HSE run on B2 Cr1 Ga1 O6 in R-3 finished: magnetic moment per atom = 0.3 μB/atom
HSE06+BSE run on Cl8 Mn3 Na2 in R-3m, uud state finished: binding energy E_b of the lowest-energy direct exciton = 1.283 eV, refractive index at 589 nm including excitonic effects = 1.764
mBEEF run on Cr1 F6 Pb1 in R-3m finished: enthalpy of formation = -2.6 eV atom⁻¹
SCAN+rVV10 run on Mo3 Nb4 W2 in P-3m1 finished: DOS within ~0.2 eV of E_F = 0.543 states/eV per atom
HLE17 run on CClN in Pmmn finished: calculated bandgap = 6.8 eV
HSE run on Cd1 F6 Tl2 Zn1 in P4/mmm, at 3 gigapascals finished: calculated bandgap = 5.1 eV
HSE run on CaTe in Pm-3m finished: calculated lowest direct bandgap = 0.405 eV
HSE run on MgHgZn2Te4 in Amm2, -2% biaxial strain in the (010) plane finished: calculated bandgap = 1.4 eV
LDA run on B1 Ca1 Mg2 N3 in P63/mmc finished: DOS within ~0.4 eV of E_F = 0.206 states/eV per atom
SCAN0 run on Ca4 Hf3 O10 in I4/mmm finished: calculated bandgap = 6.3 eV
GGA-PBEsol run on Co3 S2 Sn2 in R-3m finished: DOS within ~0.2 eV of E_F = 0.516 states/eV per atom, spin polarization near the Fermi level = 30.89 %, largest on-site spin moment = 0.325 μ_B [experiment: ordered moment = 0.32 μB (rhombohedral shandite-type, kagome Co layers, single crystal, for Co, 2 K, bulk magnetization)]
HSE06+D3(BJ) run on C2H6Mg in P21/c finished: V/N = 8 Å^3/atom
PET-OMat-S+D3(BJ) (machine-learned potential) run on C2H8N4O3 in P21/c, at 0.5 gigapascals finished: V/N = 8 Å^3/atom [experiment: C2H8N4O3 (P21/c) at ambient pressure: volume = 8.65 Å³/atom (293 K, diffraction)]
r²SCAN run on Ru4 Ta1 in I4/m finished: enthalpy of formation = -0.1 eV atom⁻¹
GGA-PBEsol run on Ge4 Ni2 Ru5 in P3m1 finished: enthalpy of formation = -0.1 eV atom⁻¹
GGA-PBEsol run on Ce1 Cu2 Sn2 in I4/mmm (remark: doubtful) finished: DOS within ~0.2 eV of E_F = 2.578 states/eV per atom